When SnHgZn3S3Te2 (space group Cm, #8) is calculated with r2SCAN+rVV10, the E_f is -0.50 eV per atom.

We ran HISS on V2RhC (space group R3m) and found that its density of electronic states g(E) within roughly 0.2 eV on either side of the Fermi level is 0.314 states/eV per atom and its average vF is 4.422 10⁵ m/s.

We ran HSE06 on TiTaNbC3 (space group Imm2) and found that its mean atomic volume is 10.7 A^3/atom.

When Ta2NbAsP2 (space group Amm2, #38) (ε_[001] = -1%, uniaxial) is calculated with PBEsol, the density of electronic states g(E) within roughly 0.2 eV on either side of the Fermi level is 0.166 states/eV per atom, the total energy per atom referenced to zero strain is 1.109 meV/atom and the σ_uniaxial (tensile > 0) is -2.155 GPa.

When Cd2ZnTe3 (space group P3m1, #156) is calculated with HSE06, the cell parameter a is 4.537 angstrom, the lattice parameter c is 11.17 angstrom, the mass density is 5.611 g/cc, the average nearest-neighbor distance is 2.751 angstrom, the shortest bond length from Zn to its first coordination sphere is 2.662 angstrom and the longest Zn bond length in the first coordination shell is 2.737 angstrom.

We ran r2SCAN+D3(BJ) on AlSiS (space group R-3m, #166) (pressure: 2 GPa) and found that its lowest zone-center optical phonon frequency (negative if imaginary) is 82.30 cm-1, its lattice thermal conductivity (κxx + κyy + κzz)/3 at 300 K is 29.17 W/m·K, its κph(300 K) perpendicular to the c axis is 40.01 W/m·K, its c-axis lattice thermal conductivity at 300 K is 7.474 W/m·K and its directionally averaged lattice thermal conductivity at 300 K without isotope scattering is 29.82 W/m·K.

When Ta2VN3 (space group P-62c) is calculated with r2SCAN, the lowest zone-center optical phonon frequency (negative if imaginary) is 152.6 cm-1.

When Fr3OBr (space group P63/mmc, #194) is calculated with r2SCAN, the mass density is 6.239 g/cc, the average nearest-neighbor distance is 3.107 angstrom, the cell parameter a is 8.068 angstrom, the lattice parameter c is 7.223 angstrom and the average distance from Br to its 12 nearest neighbors is 4.191 angstrom.

When Mg2Zn3Al (space group R-3m, #166) ((0001)-plane biaxial strain: -1.6%) is calculated with r2SCAN, the lowest zone-center optical phonon frequency (negative if imaginary) is 81.42 cm-1.

We ran HISS on Cu2HgSnS2Te2 (space group Fmm2) (remark: doubtful) and found that its calculated energy gap is 0.77 eV.

When Rb2AuI (space group R-3m, #166) is calculated with LDA (remark: doubtful), the harmonic mean of the directional hole effective masses is 0.881 m0.

We ran PBEsol on BaPtSb2 (space group P2/m, #10) (remark: without LO-TO splitting) and found that its highest optical phonon frequency at Γ is 183 cm-1.

We ran PBEsol on Pb3Zn2S5 (space group C2/m) and found that its calculated energy gap is 0.38 eV.

When In4PNSb2 (space group Amm2, #38) is calculated with PET-OMat-S (machine-learned potential), the E_f is 0.08 eV per atom.

When Rb4AuCl3 (space group Pm-3m, #221) is calculated with PBEsol, the mean atomic volume is 36.4 A^3/atom.

We ran PET-OMat-S (machine-learned potential) on Ba4Ga3Si5 (space group P3m1, #156) and found that its GH is 34.13 GPa, its aggregate Young's modulus Y (VRH) is 81.76 GPa, its frequency of the highest optical mode at Γ in the computed cell is 368.4 cm-1, its formation energy referenced to the P-3m1 phases of BaSi2 and BaGa2 is -35.24 meV/atom, its Poisson's ratio from the Hill-averaged bulk and shear moduli is 0.198 and its polycrystalline longitudinal elastic wave velocity vl is 4.412 km/s.

We ran r2SCAN on CsRbThSnS4 (space group P2/m) and found that its calculated energy gap is 1.72 eV.

We ran PBEsol on Mo2Zn (space group P-3m1, #164) and found that its lowest zone-center optical phonon frequency (negative if imaginary) is 119.5 cm-1, its ab-plane electron-phonon resistivity at 300 K is 10.90 μΩ-cm, its phonon-limited resistivity along the c axis at 300 K is 14.53 μΩ-cm, its λe-ph is 0.292 and its electron mean free path (EMFP) at 300 K is 10.86 nm.

We ran PET-MAD-S 1.6 (machine-learned potential) on ZnGa6SiN8 (space group P-42m) and found that its stiffness matrix element C44 is 158.6 GPa, its Poisson's ratio from the Hill-averaged bulk and shear moduli is 0.255, its polycrystalline longitudinal elastic wave velocity vl is 7.623 km/s, its polycrystalline shear wave velocity is 4.370 km/s and its Debye temperature from elastic wave velocities is 647.4 K.

We ran PET-OMAD-S (machine-learned potential) on Sc2PbGe (space group Pm) and found that its mean atomic volume is 21.6 A^3/atom.

We ran r2SCAN+rVV10 on GeSiCSn (space group P-4m2) and found that its mean atomic volume is 18.1 A^3/atom.

When ordered Hg0.8Mg0.2Se0.4Te0.6 (space group Imm2, #44) is calculated with N12-SX, the calculated min. direct gap is 0.213 eV.

When MgInAlO4 (space group R3m, #160) (ε_[0001] = +2%, uniaxial) is calculated with vdW-DF-cx, the calculated min. direct gap is 2.844 eV.

We ran r2SCAN on Na2LiRhCl6 (space group R3, #146) and found that its mean atomic volume is 23.6 A^3/atom.

We ran rigid-ion Morse (force field) on ordered SrSi0.5Ge0.5O3 (space group Fm-3m, #225) and found that its mean atomic volume is 10.8 A^3/atom.

When W2RhAg (space group I4/mmm, #139) is calculated with PBEsol, the stiffness matrix element C13 is 189.7 GPa, the stiffness matrix element C33 is 398.5 GPa, the stiffness matrix element C44 is 144.9 GPa, the intraband plasma frequency ωp (isotropic average) is 5.283 eV, the bare in-plane plasma frequency ωp,ab is 5.580 eV and the free-carrier plasma energy in the c direction is 4.632 eV.

We ran r2SCAN on Ti3MoAl4 (space group C2/m) and found that its average distance from the Mo site to its 12 nearest neighbors is 2.807 angstrom.

When zinc diarsenide (space group I4122, #98) is calculated with M11, the calculated energy gap is 5.66 eV. When ZnAs2 (monoclinic, P21/c) is measured, the band gap is 1.05 eV (exciton optical spectroscopy).

When TaRhNi4 (space group F-43m, #216) ((001)-plane biaxial strain: -0.75%) is calculated with SevenNet-0 (machine-learned potential) (remark: without LO-TO splitting), the highest optical phonon frequency at Γ is 408 cm-1.

We ran r2SCAN on thallium hexafluorophosphate (space group R-3, #148) and found that its mean atomic volume is 14.4 A^3/atom. As measured, TlPF6 (Pa-3) has a volume of 15.64 Å³/atom (diffraction).

We ran r2SCAN on InPbSb (space group P3m1) and found that its frequency of the highest optical mode at Γ in the computed cell is 123.4 cm-1.

When CaMg2PdPt (space group Cmcm, #63) is calculated with PET-MAD-S 1.6 (machine-learned potential), the E_f is -0.73 eV per atom.